DFT results

According to DFT (r2SCAN), HgAs₂S₄ in #1 has an E_form of -0.2 eV per atom.

According to DFT (r2SCAN), Zr₃TaWN₃ in #129 has an average volume per atom of 13 Å³ per atom.

At the DFT (r2SCAN) level, Sc₅Pt₂ in #15 shows a calculated bandgap of 0.0 eV.

According to DFT (r2SCAN), the (20-21) surface of FeNi3 in P63/mmc has a work function of 4.8 eV.

At the r²SCAN+rVV10 level, Mn₂VS₃ in #57 shows an E_form of -1.2 eV per atom.

At the DFT (r2SCAN) level, In6B in Cm shows a ρ_calc of 6.38 g/cc, an atomisation energy per atom of 2.89 eV per atom and a density of states at the Fermi energy of 0.20 per eV per atom.

According to r²SCAN+U, Y₂FeMoO₆ in #14 has a compression modulus of 190 GPa.

According to DFT (r2SCAN), Y4B3 in P21/c has an E_form of -0.4 eV per atom.

At the r²SCAN+U, by a search for non-collinear orders level, TiV₂O₄ in #74 shows a net magnetic moment (non-collinear calculation) of 0.00 μB per formula unit.

At the the RPA on formation and cohesion (on r²SCAN's orbitals) level, WRe₃C₂ in #187 shows an E_f (RPA) of -0.11 eV per atom and a cohesive energy in the random-phase approximation of 7.81 eV per atom.

According to hybrid DFT (HSE06), G-La2Si2O7 in P21/c has an average volume per atom of 14 Å³ per atom. Experimentally, La2Si2O7 (P-1) has a volume of 13.17 Å³/atom (diffraction).

According to DFT (r2SCAN), SrFe5P3 in Cmcm has a compression modulus of 93 GPa.